At the MACE-MPA-0+D3(BJ) (machine-learned potential) level, ZrTiBr8 in P2 shows a shear modulus (VRH average) of 7.18 GPa, a Young's modulus E in the Hill approximation of 18.17 GPa and a Poisson's ratio (Hill) of 0.266.
According to GGA-PBEsol, Al2TeSe4 in I4/m ([110] axis strained uniaxially by -3%) has a mean atomic volume of 24.6 A^3/atom.
According to vdW-DF3-opt2, CaScCu2Ge2 in P-3m1 has a mean atomic volume of 17.8 A^3/atom.
According to r2SCAN+D3(BJ)-ATM, Cs2SrMg2S4 in C2/m (remark: without LO-TO splitting) has a highest Γ-point phonon frequency of 397 1/cm.
At the optB88-vdW level, TaRuCu in I4mm shows a ΔE_f of -0.16 eV per atom.
In the lab, unstrained BeO (P63mc) shows a band gap of 10.59 eV (ground-state structure, not zinc-blende). At the HSE06 hybrid DFT level, BeO in P42/mnm (+2.4% biaxial strain in the (100) plane) shows a theoretical E_gap of 8.71 eV.
At the PET-OMat-S (machine-learned potential) level, Co2Ag3 in R-3m shows a shear modulus (VRH average) of 35.99 GPa, a Young's modulus E in the Hill approximation of 97.65 GPa, a C11 of 189.2 GPa, a C12 of 100.3 GPa, a C13 of 68.38 GPa and a C33 of 175.1 GPa.
According to MACE-MPA-0 (machine-learned potential), Mg2HgZnS4 in I-42m has a ΔE_f of -0.94 eV per atom.
In experiments on TiSe2 (P-3m1), the volume is 21.80 Å³/atom (diffraction). At the DFT-LDA level, 1T-TiSe2 shows a mean atomic volume of 19.8 A^3/atom.
As measured, Ag3NO3S (P213) has a volume of 15.58 Å³/atom (diffraction). According to HSE06 hybrid DFT, Ag3NO3S in R3c has a mean atomic volume of 15.0 A^3/atom.
According to DFT-LDA, Mg2SSe in R-3m ((0001) biaxial strain, ε = -1%) has a mean atomic volume of 18.3 A^3/atom.
In the lab, Ba2BiTaO6 (R-3) shows a band gap of 3.2 eV (film, 40 nm, optical absorption). At the HSE06 hybrid DFT level, Ba2BiTaO6 in C2/m (uniaxial [001] strain of +2%, laterally clamped) shows a theoretical smallest valence-to-conduction band gap at the same k-point of 3.507 eV.
At the GGA-PBEsol level, Al3PAsSb in P3m1 (remark: doubtful) shows a mean clamped-ion dielectric constant of 10.18 and a long-wavelength refractive index n_∞ averaged over polarisation directions of 3.191.
At the r2SCAN meta-GGA level, Ba2SrWO6 in I4/m shows a ΔE_f of -3.02 eV per atom.
At the HSE12s level, GdCu2In in Fm-3m shows a theoretical E_gap of 0.00 eV.
At the HSE06 hybrid DFT level, VTiSiC3 in P3m1 (under 6 GPa) shows a theoretical E_gap of 0.00 eV.
At the HISS+SOC level, NbWTiC3 in P3m1 shows a N(E) within ~0.2 eV of E_F of 0.290 states/eV per atom.
At the HSE06 hybrid DFT level, Sr2CAs2ClBr in Cm shows a cell parameter a of 8.938 angstrom, a unit-cell parameter b of 5.453 angstrom, a cell length c of 8.958 angstrom, a volumetric mass density of 3.590 g/cm3, an average distance from each atom to its closest neighbor of 2.441 angstrom and a β angle of the conventional unit cell of 106.5 deg.
According to r2SCAN meta-GGA, cristobalite-type BPO4 in I-4 (under 8 GPa) has a C33 of 226.1 GPa, a C44 of 93.79 GPa, a Poisson's ratio (Hill) of 0.192, an aggregate compressional wave velocity V_P of 7.842 km/s, a transverse sound velocity v_t of the polycrystalline aggregate of 4.842 km/s and a θ_D from elastic constants of 753.2 K.
According to HSE06+D3(BJ), WNbS3Te in P3m1 has a lowest optical-branch frequency at the BZ center (negative for an imaginary mode) of 35.50 1/cm.
According to MACE-MPA-0 (machine-learned potential), PbSi4C2Ge3 in Imm2 has a mean atomic volume of 18.2 A^3/atom.
As measured, TiO2 (P42/mnm) has a volume of 10.39 Å³/atom (300 K, diffraction). According to PET-OMAD-S (machine-learned potential), rutile TiO2 in P42/mnm has a mean atomic volume of 10.3 A^3/atom.
At the PET-OMat-S (machine-learned potential) level, ErCoCu in Imma shows a shear modulus (VRH average) of 36.90 GPa, a Young's modulus E in the Hill approximation of 99.42 GPa, a Poisson's ratio (Hill) of 0.347, an aggregate compressional wave velocity V_P of 3.905 km/s, a transverse sound velocity v_t of the polycrystalline aggregate of 1.889 km/s and a θ_D from elastic constants of 253.5 K.
At the r2SCAN meta-GGA level, Sn2TiS3Se3 in R3 (remark: doubtful: it includes the strain energy of another functional's geometry) shows a ΔE_f of -0.72 eV per atom.
At the OFR2 level, Pd3CuAu2In6 in R-3 shows a N(E) within ~0.4 eV of E_F of 0.409 states/eV per atom.
At the r2SCAN meta-GGA level, Sr2Mg2Zn2Si3Ge in C2 shows a mean bond length between the Zn site and its 8 nearest neighbours of 2.879 angstrom.
At the GGA-PBEsol level, Ga2AlAs3 in I-4m2 ((001) biaxial strain, ε = +2%) shows a strain energy per atom of 5.867 meV/atom and a half-trace of the in-plane stress tensor (compression negative) of 2.084 GPa.
At the PET-MAD-S 1.6 (machine-learned potential) level, Rb2PdF2Br2 in Pmm2 shows a bulk modulus B of 19 GPa.
According to GGA-PBEsol, KAcTe2 in R-3m has a mean atomic volume of 40.0 A^3/atom.
At the r2SCAN meta-GGA level, MnFe7 in Fm-3m (remark: without LO-TO splitting) shows a highest Γ-point phonon frequency of 328 1/cm.
At the HSE06 hybrid DFT level, PdAg2 in P-3m1 shows a lowest optical-branch frequency at the BZ center (negative for an imaginary mode) of 67.65 1/cm.
According to r2SCAN meta-GGA, TaRuIrCu in Pmmm has a volumetric mass density of 15.78 g/cm3, an average distance from each atom to its closest neighbor of 2.665 angstrom, a cell parameter a of 3.597 angstrom, a unit-cell parameter b of 3.933 angstrom, a cell length c of 4.002 angstrom and a mean bond length between the Cu site and its 12 nearest neighbours of 2.720 angstrom.